Calculated properties

CaB5As in P4mm by r²SCAN → heat of formation -0.03 eV atom⁻¹
NiAs-type IrSn by r²SCAN → ρph(300 K) along the most conductive axis 7.99 μΩ-cm, ratio of the resistivity along the least conductive direction to that along the most conductive 2.19, electrical resistivity due to phonon scattering at 77 K, calculated with Ziman's formula and the r2SCAN functional 2.02 μΩ-cm, phonon-limited (1/ρ)(dρ/dT) at T = 300 K from r2SCAN 0.35 % per K, Drude mean free time of electrons at 300 K from the r2SCAN functional 12.0 fs, r2SCAN plasma frequency 6.45 eV
NdCuOTe in P4/nmm, temperature: 600, doping: 20 by scattering in proportion to the density of states in r2SCAN with spin-orbit coupling → Seebeck coefficient at 600 K and an electron concentration of 10²⁰ cm⁻³ with a scattering rate proportional to the density of states -275 μV/K, thermopower at p = 10²⁰ cm⁻³ and T = 600 K with a scattering rate proportional to the density of states 110 μV/K
KAgMg2F6 in P4/mmm by r²SCAN → heat of formation -3.17 eV atom⁻¹
barium iron tantalate in R-3m by r²SCAN → largest principal effective mass of holes 1.87 mₑ, energy separation between the highest and second-highest valence bands at the VBM k-point 0.00 eV, minimum energy separation to the next conduction band for states near the CBM 0.04 eV, minimum VB1–VB2 splitting over states near the VBM 0.00 eV
arsenolite (As4O6) in Fd-3m by r²SCAN → total magnetic moment per atom 0.00 Bohr magnetons per atom
SrHg2Tl2 in I4/mmm by r²SCAN → D_calc 10.00 g/cm³, energy above the convex hull of competing phases 45 meV/atom, cohesive energy of the solid 1.67 eV atom⁻¹, DOS(EF) 0.44 per eV per atom
rock-salt zirconium monoarsenide by PBEsol with the coupling to phonons → γ 4.23 mJ/(mol K²)
cesium hafnium phosphide Cs2HfP2 in Ibam by r2SCAN+rVV10 → heat of formation -0.87 eV atom⁻¹
orthorhombic niobyl phosphate in Pnma by r²SCAN → D_calc 3.31 g/cm³, energy above the convex hull of competing phases -37 meV/atom, cohesive energy of the solid 6.12 eV atom⁻¹
SnI2Cl6 in Cm by rev-vdW-DF2 → total magnetic moment per atom 0.00 Bohr magnetons per atom
Ge2TeI2 in R-3m by r2SCAN+rVV10 → atomic volume 31.7 Å^3/atom
LaNiZn intermetallic in P-62m by r²SCAN → heat of formation -0.35 eV atom⁻¹
Zr2CSe MAX phase by r²SCAN → phonon-limited resistivity at 300 K along the most conductive direction (r2SCAN) 15.24 μΩ-cm, ratio of the largest to the smallest principal resistivity calculated with r2SCAN 1.96, electrical resistivity due to phonon scattering at 77 K, calculated with Ziman's formula and the r2SCAN functional 1.66 μΩ-cm, phonon-limited (1/ρ)(dρ/dT) at T = 300 K from r2SCAN 0.429 % per K, Drude mean free time of electrons at 300 K from the r2SCAN functional 30.6 fs, r2SCAN plasma frequency 2.96 eV
SrGeS2 in P21/c by r2SCANh → atomic volume 24.9 Å^3/atom
In4Ge3Se5I2 in P3m1 by r2SCAN+rVV10 → D_calc 5.42 g/cm³, energy above the convex hull of competing phases 39 meV/atom, cohesive energy of the solid 3.28 eV atom⁻¹
barium actinium tantalum oxide Ba2AcTaO6 in R3 by HSE06 → heat of formation -3.09 eV atom⁻¹
CaAl3Ge in I4mm by r2SCAN, from the optical spectrum → free-carrier plasma energy 5.48 eV
ZnSn(BO3)2 in R-3 by PBEsol, quasi-harmonic to first order → direction-averaged linear CTE at 300 K from PBEsol 7.0 ppm/K, mean linear CTE (300–1000 K, PBEsol) 8.4 ppm/K, average Grüneisen parameter at 300 K (PBEsol) 1.14
GePBr7 in R3m by r2SCAN+rVV10 → total magnetic moment per atom 0.00 Bohr magnetons per atom
tin antimonide Sn3Sb5 in P-3m1 by r²SCAN → D_calc 6.40 g/cm³, energy above the convex hull of competing phases 61 meV/atom, cohesive energy of the solid 2.77 eV atom⁻¹, DOS(EF) 0.41 per eV per atom
Ga2GeS4 in P-3m1 by r2SCAN+rVV10 → atomic volume 21.4 Å^3/atom
LaGa2 intermetallic in P6/mmm by r2SCAN+rVV10 → heat of formation -0.82 eV atom⁻¹; vs experiment: formation enthalpy -207 kJ/mol (298.15 K, liquid gallium solution calorimetry)
CsSbB2O6 in Pna2_1 by r2SCAN, of the electrons alone, at long wavelengths → refractive index (RI) 1.726, linear birefringence 0.074
Sb2O3 in C2/m by r2SCAN+rVV10 → D_calc 5.56 g/cm³, energy above the convex hull of competing phases 20 meV/atom, cohesive energy of the solid 4.26 eV atom⁻¹; vs experiment: Sb2O3 (phase not stated): density 5.6 g/cm³, cohesive energy 4.14 eV per atom (heats of formation)
NbPS in Immm by PBEsol, quasi-harmonic to first order → direction-averaged linear CTE at 300 K from PBEsol 7.1 ppm/K, mean linear CTE (300–1000 K, PBEsol) 7.9 ppm/K, average Grüneisen parameter at 300 K (PBEsol) 1.37
ordered Ba0.75Sr0.25Sn0.75Si0.25 in Amm2 by r²SCAN → energy above the convex hull of competing phases 40 meV/atom, DOS(EF) 0.29 per eV per atom
indium selenoiodide in Pnma by r2SCAN with spin-orbit coupling → spin splitting at the top of the valence band with the r2SCAN meta-GGA 0.000 meV, Rashba parameter at the VBM (r2SCAN) 0.00 eV Å, spin splitting at the bottom of the conduction band with the r2SCAN meta-GGA 0.000 meV, CBM Rashba splitting parameter calculated with r²SCAN 0.00 eV Å, r2SCAN VBM valley splitting 0.000 meV
rhenium beryllium aluminum silicide Re3BeAlSi4 in Cm by time-dependent LDA → energy loss at the strongest EEL peak by time-dependent density functional theory 22.3 eV
NaSmSe2 in R3m by r2SCAN+rVV10 → atomic volume 27.0 Å^3/atom
iridium tin silicide Ir4SnSi2 in I4/mcm by r²SCAN → heat of formation -0.31 eV atom⁻¹
Hf2Si in I4/mcm by anisotropic Eliashberg theory in PBEsol → anisotropic Eliashberg Tc 0.0 K